Relaxed structures from a DFT study of Au on W's site in WS2 (P63/mmc)

They can include metastable forms and reference structures, such as a clean host or a free molecule. Learned potentials proposed many of the starting structures, and made any amorphous part.

A periodic cell (AuS76W37, atomic moments summing to 0.8 μB), relaxed in r2SCAN+rVV10 with forces of up to 0.11 eV/Å left:
114
Lattice="-11.0967 -8.2372 0 -12.6819 5.4914 0 -6.341 0 -12.4942" pbc="T T T"
S -15.76 -7.384 -11.009
S -9.573 -1.858 -10.965
S -25.334 -1.848 -10.963
S -15.867 -1.768 -10.958
S -23.803 0.904 -10.952
S -19.042 3.643 -10.961
S -15.841 3.638 -10.963
S -23.773 -4.579 -10.947
S -20.604 -4.584 -10.902
S -14.292 -4.58 -10.939
S -17.42 -4.457 -10.887
S -22.202 -1.839 -10.946
S -19.046 -1.774 -10.945
S -12.711 -1.838 -10.942
S -7.977 0.837 -10.872
S -20.641 0.922 -10.948
S -17.453 0.933 -10.949
S -14.281 0.923 -10.949
S -11.148 0.898 -10.947
W -14.253 -6.451 -9.424
W -25.362 -3.669 -9.396
W -22.206 -3.659 -9.372
W -12.7 -3.676 -9.387
W -15.809 -3.543 -9.366
W -7.983 -1.034 -9.378
W -23.782 -0.922 -9.387
W -20.637 -0.895 -9.379
W -17.455 -0.877 -9.374
W -14.284 -0.895 -9.379
W -11.135 -0.93 -9.376
W -22.234 1.826 -9.385
W -19.044 1.836 -9.39
W -15.859 1.836 -9.387
W -12.708 1.834 -9.38
W -17.443 4.544 -9.428
Au -17.925 -6.109 -9.273
W -19.048 -3.536 -9.346
W -9.622 1.779 -9.35
S -15.848 -7.332 -7.886
S -20.63 -4.571 -7.807
S -14.286 -4.608 -7.845
S -11.122 -4.59 -7.82
S -9.572 -1.866 -7.792
S -25.367 -1.842 -7.837
S -22.211 -1.828 -7.815
S -15.861 -1.757 -7.787
S -12.712 -1.847 -7.818
S -19.057 -1.74 -7.793
S -8.073 0.8 -7.765
S -20.637 0.929 -7.822
S -17.455 0.947 -7.819
S -14.287 0.93 -7.816
S -11.18 0.89 -7.794
S -19.019 3.655 -7.837
S -15.864 3.667 -7.839
S -12.697 3.665 -7.818
S -17.429 -4.351 -7.736
S -17.437 -6.405 -4.692
S -14.266 -6.407 -4.69
S -11.095 -6.407 -4.686
S -22.193 -3.659 -4.686
S -19.024 -3.658 -4.686
S -15.848 -3.66 -4.686
S -12.681 -3.662 -4.686
S -9.511 -3.662 -4.685
S -20.609 -0.914 -4.685
S -17.437 -0.915 -4.687
S -14.265 -0.915 -4.687
S -11.096 -0.915 -4.686
S -7.926 -0.917 -4.687
S -4.755 -0.914 -4.692
S -19.023 1.831 -4.688
S -15.851 1.832 -4.689
S -12.681 1.832 -4.686
S -9.513 1.831 -4.687
S -14.266 4.578 -4.688
W -12.681 -7.321 -3.127
W -20.609 -4.575 -3.125
W -17.437 -4.575 -3.128
W -14.265 -4.578 -3.125
W -11.096 -4.577 -3.124
W -7.925 -4.576 -3.125
W -22.192 -1.83 -3.122
W -19.023 -1.829 -3.125
W -15.851 -1.83 -3.126
W -12.681 -1.831 -3.125
W -9.511 -1.831 -3.125
W -6.339 -1.83 -3.127
W -17.436 0.916 -3.128
W -14.267 0.916 -3.127
W -11.097 0.916 -3.125
W -7.925 0.916 -3.129
W -4.754 0.915 -3.13
W -15.853 3.662 -3.128
W -12.681 3.663 -3.126
S -14.267 -6.409 -1.565
S -11.096 -6.407 -1.563
S -22.192 -3.661 -1.562
S -19.022 -3.66 -1.565
S -15.851 -3.662 -1.566
S -12.681 -3.661 -1.563
S -9.511 -3.661 -1.563
S -6.339 -3.661 -1.566
S -20.606 -0.915 -1.562
S -17.436 -0.914 -1.566
S -14.267 -0.914 -1.566
S -11.096 -0.915 -1.564
S -7.924 -0.914 -1.567
S -4.755 -0.914 -1.568
S -15.852 1.832 -1.568
S -12.682 1.832 -1.566
S -9.51 1.831 -1.567
S -6.34 1.831 -1.569
S -14.268 4.578 -1.566

A periodic cell (AuS76W37, atomic moments summing to 0.7 μB), relaxed in r2SCAN+rVV10 with forces of up to 0.14 eV/Å left:
114
Lattice="-11.0967 -8.2372 0 -12.6819 5.4914 0 -6.341 0 -12.4942" pbc="T T T"
S -17.466 -4.284 -11.052
S -28.311 -2.004 -11.082
S -23.758 -4.59 -10.91
S -20.602 -4.603 -10.863
S -14.286 -4.574 -10.936
S -25.296 -1.857 -10.945
S -22.191 -1.843 -10.905
S -19.052 -1.765 -10.917
S -12.69 -1.83 -10.915
S -9.537 -1.832 -10.886
S -15.844 -1.733 -10.942
S -23.794 0.912 -10.918
S -20.639 0.927 -10.906
S -17.465 0.945 -10.915
S -14.263 0.924 -10.916
S -11.1 0.907 -10.876
S -15.82 3.621 -10.936
S -19.069 3.664 -10.887
S -7.904 0.923 -10.76
Au -17.062 -6.145 -9.617
W -14.217 -6.475 -9.409
W -25.347 -3.673 -9.361
W -12.706 -3.668 -9.368
W -15.888 -3.551 -9.403
W -23.775 -0.918 -9.354
W -17.444 -0.875 -9.356
W -14.269 -0.899 -9.353
W -15.853 1.828 -9.352
W -17.418 4.479 -9.379
W -22.195 -3.669 -9.33
W -19.075 -3.569 -9.343
W -7.98 -0.951 -9.268
W -20.63 -0.893 -9.342
W -11.13 -0.931 -9.325
W -22.23 1.822 -9.34
W -19.053 1.839 -9.338
W -12.698 1.829 -9.34
W -9.549 1.794 -9.257
S -15.822 -7.373 -7.873
S -14.325 -4.6 -7.857
S -20.604 -4.561 -7.761
S -11.139 -4.586 -7.789
S -17.467 -4.414 -7.796
S -12.72 -1.857 -7.782
S -25.355 -1.842 -7.802
S -22.204 -1.83 -7.778
S -19.038 -1.765 -7.781
S -15.858 -1.787 -7.793
S -20.639 0.923 -7.774
S -17.451 0.935 -7.785
S -14.283 0.918 -7.782
S -11.171 0.893 -7.75
S -15.836 3.648 -7.791
S -19.017 3.654 -7.773
S -12.689 3.657 -7.777
S -9.578 -1.879 -7.748
S -8.075 0.82 -7.682
S -17.436 -6.407 -4.681
S -14.266 -6.409 -4.678
S -11.095 -6.406 -4.672
S -22.193 -3.66 -4.675
S -19.022 -3.661 -4.678
S -15.851 -3.662 -4.679
S -12.681 -3.662 -4.677
S -9.511 -3.661 -4.676
S -20.608 -0.916 -4.676
S -17.436 -0.915 -4.677
S -14.266 -0.914 -4.677
S -11.095 -0.914 -4.678
S -7.924 -0.916 -4.679
S -4.753 -0.914 -4.676
S -19.021 1.832 -4.677
S -15.851 1.833 -4.675
S -12.683 1.832 -4.676
S -9.512 1.831 -4.679
S -14.267 4.579 -4.675
W -12.681 -7.321 -3.112
W -20.608 -4.577 -3.117
W -17.436 -4.577 -3.118
W -14.267 -4.578 -3.118
W -11.096 -4.575 -3.113
W -7.924 -4.576 -3.117
W -22.192 -1.83 -3.112
W -19.021 -1.83 -3.117
W -15.851 -1.831 -3.117
W -12.682 -1.83 -3.118
W -9.509 -1.829 -3.118
W -6.339 -1.829 -3.115
W -17.436 0.917 -3.116
W -14.267 0.916 -3.115
W -11.097 0.916 -3.116
W -7.926 0.916 -3.12
W -4.754 0.916 -3.116
W -15.851 3.663 -3.113
W -12.683 3.661 -3.116
S -14.266 -6.406 -1.552
S -22.193 -3.666 -1.556
S -19.021 -3.662 -1.557
S -15.851 -3.662 -1.556
S -12.686 -3.659 -1.558
S -9.507 -3.658 -1.557
S -6.339 -3.66 -1.555
S -20.602 -0.913 -1.556
S -17.435 -0.915 -1.557
S -14.267 -0.915 -1.556
S -11.096 -0.914 -1.557
S -7.924 -0.913 -1.557
S -4.754 -0.913 -1.553
S -15.852 1.832 -1.553
S -12.682 1.832 -1.554
S -9.51 1.83 -1.557
S -6.34 1.831 -1.557
S -14.266 4.578 -1.551
S -11.095 -6.405 -1.548

A periodic cell (AuS36W17, atomic moments summing to 0.7 μB), relaxed in r2SCAN+rVV10 with forces of up to 0.11 eV/Å left:
54
Lattice="9.5115 0 0 4.7557 8.2372 0 0 0 12.4942" pbc="T T T"
S 1.893 0.739 1.351
S 7.741 0.91 1.427
S 4.79 0.912 1.529
S 4.734 6.439 1.544
S 7.983 6.352 1.534
S 11.078 6.4 1.547
S 3.084 3.671 1.591
S 6.281 3.728 1.563
S 9.461 3.686 1.637
Au 9.701 1.474 2.816
W 3.193 1.778 3.095
W 6.263 1.915 3.095
W 4.699 4.61 3.115
W 6.439 7.3 3.063
W 9.526 7.322 3.117
W 12.626 7.367 3.075
W 7.837 4.616 3.177
W 11.007 4.638 3.174
S 7.968 1.05 4.534
S 4.742 6.492 4.621
S 1.771 0.81 4.726
S 4.775 0.924 4.673
S 3.108 3.651 4.661
S 6.252 3.712 4.705
S 7.928 6.447 4.707
S 11.119 6.48 4.688
S 9.463 3.843 4.771
S 3.172 1.828 7.774
S 6.345 1.828 7.77
S 9.515 1.827 7.774
S 4.752 4.577 7.77
S 7.926 4.573 7.771
S 11.097 4.575 7.77
S 6.34 7.319 7.776
S 9.515 7.32 7.771
S 12.682 7.324 7.771
W 1.592 0.916 9.335
W 4.763 0.917 9.33
W 7.933 0.918 9.334
W 3.174 3.665 9.331
W 6.344 3.665 9.329
W 9.517 3.663 9.331
W 4.758 6.409 9.331
W 7.932 6.406 9.33
W 11.102 6.408 9.332
S 3.176 1.831 10.889
S 6.341 1.832 10.888
S 9.514 1.829 10.896
S 4.753 4.574 10.891
S 7.927 4.571 10.89
S 11.095 4.574 10.893
S 6.342 7.312 10.888
S 9.513 7.318 10.89
S 12.681 7.319 10.891

A periodic cell (AuS76W37, atomic moments summing to 0.7 μB), relaxed in r2SCAN+rVV10 with forces of up to 0.11 eV/Å left:
114
Lattice="-11.0967 -8.2372 0 -12.6819 5.4914 0 -6.341 0 -12.4942" pbc="T T T"
S -28.25 -1.971 -11.103
S -8.16 0.864 -11.052
S -9.589 -1.844 -10.95
S -15.791 3.608 -10.95
S -19.04 3.697 -10.95
S -23.766 -4.559 -10.924
S -14.343 -4.565 -10.868
S -20.625 -4.511 -10.894
S -25.306 -1.824 -10.924
S -22.198 -1.79 -10.912
S -19.043 -1.791 -10.89
S -15.884 -1.794 -10.895
S -12.727 -1.829 -10.914
S -23.824 0.942 -10.914
S -17.46 0.937 -10.927
S -14.278 0.919 -10.922
S -11.167 0.926 -10.942
S -20.635 0.953 -10.928
S -17.479 -4.551 -10.796
Au -17.312 -6.803 -9.617
W -14.207 -6.431 -9.36
W -25.344 -3.664 -9.364
W -11.139 -0.903 -9.366
W -8.023 -0.899 -9.415
W -15.861 1.828 -9.363
W -12.706 1.845 -9.356
W -22.229 1.858 -9.364
W -19.043 1.876 -9.38
W -9.621 1.886 -9.381
W -17.351 4.562 -9.418
W -22.209 -3.622 -9.342
W -19.078 -3.585 -9.277
W -15.922 -3.574 -9.278
W -12.726 -3.646 -9.342
W -23.776 -0.883 -9.349
W -20.628 -0.856 -9.349
W -17.463 -0.862 -9.336
W -14.288 -0.889 -9.346
S -6.358 -1.751 -7.868
S -7.966 0.964 -7.91
S -15.673 -7.407 -7.762
S -20.657 -4.55 -7.772
S -14.317 -4.589 -7.789
S -11.123 -4.543 -7.787
S -25.323 -1.834 -7.795
S -22.2 -1.783 -7.78
S -12.708 -1.815 -7.787
S -9.545 -1.805 -7.811
S -19.066 -1.727 -7.76
S -15.866 -1.735 -7.757
S -14.279 0.937 -7.788
S -11.137 0.925 -7.793
S -20.623 0.981 -7.802
S -17.472 0.977 -7.794
S -15.838 3.649 -7.81
S -12.689 3.675 -7.785
S -17.481 -4.376 -7.7
S -17.434 -6.405 -4.677
S -14.26 -6.406 -4.669
S -11.093 -6.407 -4.663
S -22.19 -3.659 -4.67
S -19.021 -3.659 -4.674
S -15.847 -3.658 -4.671
S -12.677 -3.662 -4.666
S -9.511 -3.662 -4.667
S -20.607 -0.915 -4.669
S -17.433 -0.916 -4.671
S -14.261 -0.917 -4.668
S -11.093 -0.918 -4.669
S -7.925 -0.915 -4.673
S -4.753 -0.916 -4.673
S -19.021 1.832 -4.672
S -15.849 1.829 -4.671
S -12.679 1.829 -4.672
S -9.507 1.828 -4.674
S -14.265 4.578 -4.669
W -12.678 -7.322 -3.105
W -20.603 -4.577 -3.114
W -17.433 -4.574 -3.115
W -14.263 -4.574 -3.109
W -11.093 -4.576 -3.103
W -7.923 -4.574 -3.111
W -22.189 -1.83 -3.105
W -19.018 -1.829 -3.112
W -15.848 -1.83 -3.109
W -12.677 -1.831 -3.106
W -9.507 -1.83 -3.109
W -6.338 -1.829 -3.112
W -17.435 0.916 -3.112
W -14.263 0.915 -3.11
W -11.092 0.915 -3.111
W -7.921 0.916 -3.114
W -4.753 0.916 -3.114
W -15.85 3.661 -3.112
W -12.679 3.66 -3.113
S -14.27 -6.404 -1.552
S -22.189 -3.668 -1.553
S -19.019 -3.661 -1.553
S -6.339 -3.66 -1.55
S -20.599 -0.912 -1.552
S -17.435 -0.915 -1.551
S -7.922 -0.914 -1.551
S -4.754 -0.914 -1.552
S -15.85 1.83 -1.552
S -12.678 1.831 -1.551
S -9.506 1.829 -1.554
S -6.338 1.832 -1.555
S -14.265 4.572 -1.55
S -11.092 -6.409 -1.54
S -15.851 -3.661 -1.549
S -12.679 -3.661 -1.544
S -9.507 -3.66 -1.545
S -14.264 -0.915 -1.547
S -11.091 -0.914 -1.548

A periodic cell (AuS36W17, charge +1), relaxed in r2SCAN+rVV10 with forces of up to 0.18 eV/Å left:
54
Lattice="9.5115 0 0 4.7557 8.2372 0 0 0 12.4942" pbc="T T T"
S 1.637 0.836 1.506
S 7.806 0.891 1.543
S 6.296 3.665 1.545
S 9.428 3.827 1.505
S 4.695 6.441 1.546
S 7.882 6.438 1.512
S 11.046 6.429 1.543
S 4.7 0.941 1.557
S 3.096 3.665 1.552
W 3.108 1.814 3.107
W 6.275 1.817 3.106
W 4.694 4.589 3.098
W 7.882 4.641 3.075
W 11.008 4.613 3.096
W 6.33 7.328 3.074
W 9.453 7.338 3.094
W 12.59 7.342 3.095
Au 9.445 1.835 3.696
S 3.103 3.679 4.648
S 6.296 3.684 4.644
S 4.705 6.431 4.64
S 4.699 0.925 4.66
S 7.878 6.431 4.672
S 11.034 6.429 4.661
S 1.736 0.789 4.775
S 7.66 0.808 4.799
S 9.436 3.934 4.763
S 3.176 1.835 7.862
S 6.34 1.835 7.862
S 9.514 1.833 7.855
S 4.757 4.581 7.862
S 7.925 4.582 7.859
S 11.1 4.581 7.858
S 6.343 7.322 7.862
S 9.512 7.327 7.861
S 12.685 7.323 7.86
W 1.594 0.924 9.415
W 4.764 0.925 9.42
W 7.935 0.925 9.414
W 3.177 3.671 9.42
W 6.349 3.67 9.419
W 9.519 3.671 9.412
W 4.763 6.416 9.42
W 7.934 6.415 9.419
W 11.104 6.416 9.416
S 3.169 1.831 10.975
S 6.347 1.832 10.975
S 9.514 1.836 10.969
S 4.757 4.58 10.974
S 7.932 4.579 10.972
S 11.093 4.581 10.972
S 6.343 7.328 10.973
S 9.514 7.324 10.972
S 12.681 7.329 10.973

A periodic cell (AuS76W37, charge +1), relaxed in r2SCAN+rVV10:
114
Lattice="-11.0967 -8.2372 0 -12.6819 5.4914 0 -6.341 0 -12.4942" pbc="T T T"
S -15.762 -7.389 -11.005
S -23.796 -4.567 -10.991
S -20.615 -4.586 -10.962
S -14.363 -4.588 -10.963
S -17.492 -4.397 -11.006
S -25.364 -1.834 -10.981
S -22.223 -1.824 -10.989
S -19.085 -1.756 -10.983
S -15.899 -1.765 -10.982
S -12.755 -1.841 -10.99
S -9.605 -1.85 -10.98
S -23.849 0.916 -10.989
S -14.318 0.93 -10.988
S -11.191 0.91 -10.98
S -8.102 0.855 -10.99
S -20.664 0.955 -10.988
S -17.5 0.963 -10.99
S -15.862 3.646 -10.981
S -19.077 3.728 -10.962
W -14.271 -6.452 -9.423
W -25.373 -3.666 -9.421
W -22.219 -3.654 -9.421
W -12.754 -3.665 -9.422
W -19.047 -3.571 -9.428
W -15.933 -3.577 -9.425
W -23.8 -0.909 -9.421
W -20.667 -0.869 -9.421
W -17.492 -0.853 -9.422
W -14.311 -0.889 -9.42
W -11.186 -0.926 -9.42
W -8.055 -0.913 -9.42
W -22.268 1.824 -9.42
W -15.898 1.833 -9.419
W -12.747 1.847 -9.419
W -9.607 1.786 -9.418
W -19.081 1.873 -9.421
W -17.414 4.582 -9.424
Au -17.488 -6.401 -8.806
S -20.629 -4.574 -7.875
S -14.347 -4.579 -7.875
S -11.166 -4.578 -7.856
S -9.617 -1.865 -7.854
S -25.347 -1.836 -7.856
S -22.222 -1.821 -7.856
S -15.895 -1.751 -7.855
S -12.755 -1.841 -7.851
S -19.09 -1.745 -7.857
S -14.318 0.93 -7.852
S -11.21 0.906 -7.853
S -20.666 0.954 -7.856
S -17.5 0.961 -7.852
S -15.852 3.635 -7.855
S -19.076 3.708 -7.875
S -12.701 3.671 -7.851
S -17.491 -4.29 -7.752
S -15.663 -7.445 -7.745
S -8.219 0.79 -7.738
S -17.434 -6.408 -4.711
S -14.258 -6.407 -4.703
S -11.092 -6.409 -4.702
S -22.189 -3.662 -4.703
S -19.023 -3.66 -4.702
S -15.845 -3.661 -4.703
S -12.678 -3.664 -4.705
S -9.51 -3.663 -4.704
S -20.606 -0.917 -4.704
S -17.434 -0.916 -4.705
S -14.264 -0.916 -4.705
S -11.094 -0.917 -4.705
S -7.924 -0.921 -4.703
S -4.752 -0.921 -4.703
S -19.021 1.83 -4.705
S -15.849 1.829 -4.705
S -12.679 1.83 -4.704
S -9.512 1.832 -4.702
S -14.263 4.575 -4.703
W -12.677 -7.324 -3.14
W -20.606 -4.576 -3.141
W -17.434 -4.577 -3.147
W -14.262 -4.578 -3.143
W -11.094 -4.578 -3.142
W -7.924 -4.578 -3.144
W -22.189 -1.832 -3.141
W -19.02 -1.831 -3.143
W -15.849 -1.831 -3.144
W -12.679 -1.833 -3.145
W -9.51 -1.833 -3.143
W -6.338 -1.833 -3.142
W -17.435 0.914 -3.145
W -14.264 0.914 -3.144
W -11.095 0.914 -3.143
W -7.924 0.914 -3.147
W -4.751 0.913 -3.147
W -15.848 3.659 -3.143
W -12.678 3.66 -3.143
S -14.264 -6.41 -1.583
S -11.092 -6.408 -1.579
S -22.19 -3.662 -1.58
S -19.018 -3.662 -1.584
S -15.848 -3.663 -1.585
S -12.678 -3.662 -1.582
S -9.508 -3.662 -1.582
S -6.339 -3.664 -1.584
S -20.604 -0.916 -1.582
S -17.434 -0.916 -1.584
S -14.264 -0.917 -1.584
S -11.095 -0.918 -1.583
S -7.924 -0.916 -1.584
S -4.752 -0.916 -1.584
S -15.85 1.829 -1.584
S -12.68 1.83 -1.584
S -9.508 1.828 -1.583
S -6.337 1.829 -1.589
S -14.264 4.574 -1.581

A periodic cell (AuS36W17, charge -3), relaxed in r2SCAN+rVV10 with forces of up to 0.12 eV/Å left:
54
Lattice="9.5115 0 0 4.7557 8.2372 0 0 0 12.4942" pbc="T T T"
S 4.707 0.891 1.449
S 1.572 0.865 1.513
S 7.839 0.876 1.515
S 4.698 6.321 1.487
S 7.88 6.396 1.529
S 11.019 6.389 1.536
S 3.048 3.628 1.609
S 6.344 3.644 1.595
S 9.447 3.794 1.555
W 6.26 7.261 3.03
W 12.641 7.254 3.037
W 3.199 1.737 3.093
W 6.197 1.759 3.084
W 4.692 4.542 3.102
W 9.447 7.376 3.088
W 10.993 4.646 3.182
W 7.909 4.657 3.169
Au 9.466 2.264 3.736
S 1.6 0.836 4.636
S 7.813 0.856 4.634
S 6.301 3.634 4.645
S 4.699 6.38 4.625
S 4.713 0.897 4.728
S 3.1 3.619 4.656
S 7.827 6.511 4.657
S 11.081 6.525 4.654
S 9.44 4.223 5.008
S 6.34 1.819 7.848
S 9.515 1.828 7.846
S 12.686 7.325 7.848
S 3.177 1.824 7.85
S 4.761 4.57 7.852
S 7.919 4.577 7.858
S 11.104 4.576 7.853
S 6.337 7.321 7.853
S 9.511 7.321 7.853
W 1.592 0.917 9.413
W 4.764 0.914 9.42
W 7.932 0.918 9.413
W 6.345 3.65 9.415
W 3.181 3.658 9.413
W 9.519 3.663 9.409
W 4.758 6.405 9.413
W 7.927 6.414 9.417
W 11.106 6.413 9.413
S 3.169 1.824 10.985
S 6.349 1.816 10.992
S 9.514 1.828 10.976
S 4.762 4.568 10.982
S 7.928 4.57 10.973
S 11.096 4.572 10.973
S 6.336 7.322 10.981
S 9.516 7.317 10.98
S 12.683 7.324 10.98

A periodic cell (AuS76W37, charge -3), relaxed in r2SCAN+rVV10:
114
Lattice="-11.0967 -8.2372 0 -12.6819 5.4914 0 -6.341 0 -12.4942" pbc="T T T"
S -15.862 -7.36 -10.988
S -23.784 -4.578 -10.984
S -25.39 -1.851 -11.004
S -22.235 -1.857 -10.987
S -12.764 -1.865 -10.992
S -9.621 -1.87 -11.032
S -15.907 -1.814 -10.952
S -23.879 0.891 -10.986
S -20.691 0.917 -11.014
S -17.485 0.929 -11.013
S -14.311 0.921 -11.004
S -11.183 0.887 -11.013
S -8.048 0.859 -11.003
S -19.082 3.649 -11.034
S -15.861 3.647 -11.029
S -20.572 -4.604 -10.906
S -14.402 -4.598 -10.908
S -17.489 -4.425 -10.944
S -19.075 -1.818 -10.945
W -8.022 -1.002 -9.487
W -19.088 1.838 -9.464
W -17.472 4.503 -9.488
W -14.263 -6.473 -9.418
W -25.391 -3.671 -9.438
W -22.21 -3.674 -9.406
W -12.767 -3.679 -9.408
W -23.826 -0.944 -9.425
W -20.684 -0.884 -9.432
W -17.488 -0.854 -9.415
W -14.309 -0.887 -9.427
W -11.178 -0.939 -9.442
W -9.624 1.746 -9.429
W -22.288 1.822 -9.446
W -15.889 1.847 -9.447
W -12.735 1.82 -9.433
W -19.034 -3.582 -9.319
W -15.922 -3.565 -9.322
Au -17.495 -6.001 -8.691
S -11.165 -4.594 -7.868
S -9.594 -1.86 -7.882
S -22.233 -1.834 -7.858
S -12.747 -1.842 -7.861
S -8.076 0.807 -7.87
S -20.681 0.947 -7.886
S -14.318 0.941 -7.872
S -11.199 0.876 -7.856
S -17.497 0.975 -7.875
S -12.715 3.65 -7.868
S -19.084 3.656 -7.927
S -15.892 3.657 -7.882
S -15.813 -7.417 -7.843
S -20.641 -4.625 -7.848
S -14.334 -4.614 -7.845
S -25.371 -1.866 -7.847
S -19.11 -1.695 -7.846
S -15.875 -1.695 -7.834
S -17.489 -4.003 -7.489
S -17.43 -6.396 -4.723
S -14.258 -6.403 -4.715
S -11.091 -6.403 -4.709
S -22.188 -3.654 -4.71
S -19.031 -3.654 -4.703
S -15.837 -3.653 -4.707
S -12.675 -3.66 -4.714
S -9.507 -3.659 -4.714
S -20.606 -0.913 -4.709
S -17.435 -0.912 -4.711
S -14.261 -0.911 -4.714
S -11.091 -0.913 -4.72
S -7.92 -0.912 -4.72
S -4.748 -0.909 -4.72
S -19.021 1.835 -4.717
S -15.847 1.837 -4.717
S -12.675 1.837 -4.719
S -9.505 1.84 -4.718
S -14.261 4.584 -4.714
W -17.431 -4.567 -3.155
W -7.922 -4.573 -3.152
W -15.846 -1.825 -3.15
W -12.674 -1.827 -3.153
W -9.506 -1.826 -3.156
W -6.333 -1.822 -3.156
W -17.433 0.923 -3.154
W -14.259 0.923 -3.155
W -11.091 0.918 -3.158
W -7.918 0.921 -3.161
W -4.749 0.921 -3.156
W -15.846 3.668 -3.154
W -12.676 3.665 -3.152
W -12.676 -7.317 -3.147
W -20.608 -4.57 -3.144
W -14.258 -4.574 -3.149
W -11.09 -4.571 -3.149
W -22.189 -1.825 -3.143
W -19.021 -1.824 -3.144
S -14.262 -6.406 -1.585
S -11.093 -6.401 -1.581
S -22.193 -3.655 -1.58
S -19.018 -3.657 -1.587
S -15.844 -3.657 -1.588
S -12.673 -3.657 -1.586
S -9.506 -3.655 -1.588
S -6.337 -3.653 -1.592
S -20.608 -0.909 -1.58
S -17.431 -0.906 -1.589
S -14.259 -0.909 -1.592
S -11.09 -0.91 -1.593
S -7.92 -0.909 -1.596
S -4.749 -0.908 -1.593
S -15.846 1.836 -1.595
S -12.674 1.832 -1.591
S -9.505 1.829 -1.595
S -6.336 1.837 -1.597
S -14.263 4.582 -1.586

A periodic cell (AuS36W17, atomic moments summing to 0.8 μB), relaxed in r2SCAN+rVV10 with forces of up to 0.13 eV/Å left:
54
Lattice="9.5115 0 0 4.7557 8.2372 0 0 0 12.4942" pbc="T T T"
S 1.623 0.826 1.504
S 7.791 0.851 1.518
S 4.693 6.373 1.522
S 7.898 6.399 1.538
S 4.693 0.924 1.555
S 3.067 3.648 1.593
S 6.332 3.648 1.589
S 9.44 3.819 1.563
S 11.015 6.397 1.558
W 3.108 1.782 3.106
W 6.278 1.783 3.097
W 4.696 4.559 3.114
W 6.301 7.279 3.055
W 12.611 7.286 3.072
W 9.45 7.351 3.117
W 10.999 4.637 3.175
W 7.904 4.656 3.165
Au 9.45 2.139 3.614
S 4.702 6.399 4.639
S 1.61 0.824 4.7
S 7.797 0.838 4.705
S 4.702 0.932 4.678
S 3.107 3.643 4.674
S 6.297 3.643 4.668
S 7.843 6.487 4.697
S 11.066 6.493 4.689
S 9.448 4.099 4.926
S 3.173 1.828 7.844
S 6.343 1.828 7.844
S 9.514 1.829 7.84
S 4.758 4.574 7.844
S 11.104 4.577 7.847
S 6.342 7.32 7.848
S 9.513 7.321 7.846
S 12.686 7.32 7.846
S 7.921 4.578 7.851
W 1.592 0.918 9.405
W 4.762 0.918 9.404
W 7.933 0.918 9.404
W 3.178 3.662 9.405
W 6.345 3.661 9.405
W 9.518 3.665 9.401
W 4.762 6.407 9.406
W 7.931 6.411 9.408
W 11.105 6.411 9.405
S 3.172 1.827 10.965
S 6.345 1.826 10.965
S 9.514 1.832 10.962
S 4.757 4.572 10.965
S 7.928 4.573 10.962
S 11.099 4.574 10.962
S 6.342 7.321 10.965
S 9.516 7.322 10.965
S 12.685 7.322 10.964
